Calculated properties

Formula & Space group & System & observed & Functional & Remark & Result \\
\hline
monoclinic BaBiO3 & C2/m & +5.4% shear strain between [010] and [100] & - & DFT-r2SCAN & - & E$_{strained}$ − E$_{unstrained}$ 5.657 meV/atom; shear component of the stress tensor 2.284 GPa \\
triclinic C$_{4}$H$_{9}$NO$_{2}$Se & #2 & - & - & HSE06+D3(BJ) & doubtful & conduction-band effective mass 1.89 m0 \\
scheelite-type GeO$_{4}$Zr & - & -1% biaxial strain parallel to (001) & - & TM & - & conduction-band effective mass 1.04 m0 \\
tetragonal AgCo$_{2}$Ti & #123 & - & - & DFT-r2SCAN & doubtful & mass density 8.637 g/cc; mean NN distance 2.611 angstrom; cell parameter a 3.879 angstrom; c-axis length 3.497 angstrom; average nearest-neighbor distance at the 12-coordinate Ag site 2.655 angstrom \\
monoclinic AuCo$_{6}$Cu & #10 & - & - & PET-OMat-S (machine-learned potential) & - & bulk modulus K 176 GPa \\
tetragonal Pd$_{5}$Ti$_{3}$ & #123 & under uniaxial strain of -1.2% in the [100] direction & - & AM05 & - & density of states within about 0.2 eV of the Fermi energy 0.720 states/eV per atom \\
monoclinic CaCl$_{4}$I$_{2}$RbV & #5 & ↑↓↑↓ spin stacking of (110) planes & - & DFT-r2SCAN & doubtful: it includes the strain energy of another functional's geometry & relative energy vs. FM start -0.56 meV per V atom \\
Cd4Mg3ZnS2Te6 & Cm & +4.5% shear strain between [010] and [100] & - & DFT-PBEsol & - & conduction-band effective mass 0.12 m0 \\
rhombohedral Ge$_{3}$H$_{3}$LuO$_{6}$ & #160 & - & - & DFT-r2SCAN & - & conduction-band effective mass 0.87 m0 \\
BaMgAu & P-62m & +3% uniaxial strain along [11-20] & - & DFT-r2SCAN & - & E$_{strained}$ − E$_{unstrained}$ -2.636 meV/atom; σ$_{uniaxial}$ (tensile > 0) -0.241 GPa \\
BaSb3 & P21/c & -3.6% biaxial strain in the (001) plane & - & DFT-HSE06 & - & atomic volume 35.3 Å^3/atom \\
tetragonal AlNb$_{2}$V$_{3}$ & #123 & - & - & MS2 & - & calculated E$_{gap}$ 0.00 eV \\
rhombohedral CaGeInPd & #160 & - & - & vdW-DF2 & - & atomic volume 25.8 Å^3/atom \\
wurtzite-kesterite Cu$_{2}$S$_{4}$SiZn & - & - & Cu2S4SiZn (Pmn21): volume = 18.26 Å³/atom (296 K, diffraction) & DFT-r2SCAN & - & atomic volume 17.9 Å^3/atom \\
TiPtS2Se2 & Pm & - & - & MACE-MPA-0+D3(BJ) (machine-learned potential) & - & atomic volume 20.2 Å^3/atom \\
triclinic C$_{22}$H$_{12}$S$_{4}$ & #2 & - & - & DD-RSH-CAM & - & calculated E$_{gap}$ 3.04 eV \\